First-principles data

[DD-RSH-CAM] MgCa2S3 in Immm: theoretical band gap = 4.39 eV
[rVV10] LiYCl4 in C2/m, -1% uniaxial strain along [010]: atomic volume = 24.7 Å3/atom
[r2SCAN] anatase HfO2, at 3 GPa (remark: without LO-TO splitting): maximum zone-center phonon frequency (no LO-TO splitting) = 681 1/cm [experiment: HfO2 (P21/c) at ambient pressure: highest zone-centre phonon 773 cm⁻¹ (Raman scattering)]
[HSE06] TiS in P63/mmc, -1.6% biaxial strain in the (10-10) plane: theoretical band gap = 0.00 eV
[HSE06] Sn3GeO6 in R3 (remark: doubtful: it includes the strain energy of another functional's geometry): alloy formation enthalpy from the R-3 parent compounds Sn2O3 and Ge2O3 = 45.70 meV/atom
[HSE12s] Rh3Mg2In in P4/mmm: electronic density of states near the Fermi level (within about 0.2 eV) = 0.329 states/eV per atom
[HSE06] CdAl4As4Se in R3m: theoretical minimum direct band gap = 2.391 eV
[r2SCAN] Ba3SrC8 in C2: frequency of the highest optical mode at Γ in the computed cell = 1903 1/cm, alloy formation enthalpy from the C2/c parent compounds BaC2 and SrC2 = 4.054 meV/atom
[r²SCAN-L] FeB-type TiSi in Pnma: formation energy = -0.71 eV atom⁻¹ [experiment: formation enthalpy -143 kJ/mol (mass spectrometry)]
[WC] L12 FePd3 in Pm-3m: electronic density of states near the Fermi level (within about 0.2 eV) = 0.923 states/eV per atom, average Fermi velocity = 2.944 10⁵ m/s, spin polarisation near the Fermi level = -49.18 %, max. atomic spin moment ms = 3.325 Bohr magnetons [experiment: ordered moment 2.73 μB (ordered AuCu3 type, for Fe)]
[r2SCAN] In4LiI5 in R-3m, on the lattice of Ag4LiI5 (remark: without LO-TO splitting): maximum zone-center phonon frequency (no LO-TO splitting) = 272 1/cm
[SevenNet-0 (machine-learned potential)] YbNi4Cd in F-43m, -3% biaxial strain in the (111) plane, other dimensions held: strain energy Es = 25.66 meV/atom, mean in-plane stress (negative in compression) = -10.90 GPa